Calculated properties

Crystal; Symmetry; Functional; Cell volume per atom [Å^3/atom]; experimental value
BaGa2O4; P6322; DFT (PBEsol); 16; -
rubidium hydrosulfide; R3m, No. 160; PET-OMat-S (machine-learned potential); 28; -
SrPdNiSb2; P4/nmm, No. 129; r2SCAN meta-GGA; 22; -
Li4CuNCl2; Immm; DFT-LDA; 15; -
CeY3Rh4P4; C2, No. 5; HSE06 hybrid DFT; 18; -
LaCoN3; C2/m, No. 12; r2SCAN meta-GGA; 16; -
Bi2MoO6; Aea2, No. 41; DFT (PBEsol); 14; Bi2MoO6 (Pca21): volume 13.62 Å³/atom (diffraction)
Au3Ag; P63/mmc, No. 194; r2SCAN meta-GGA; 18; -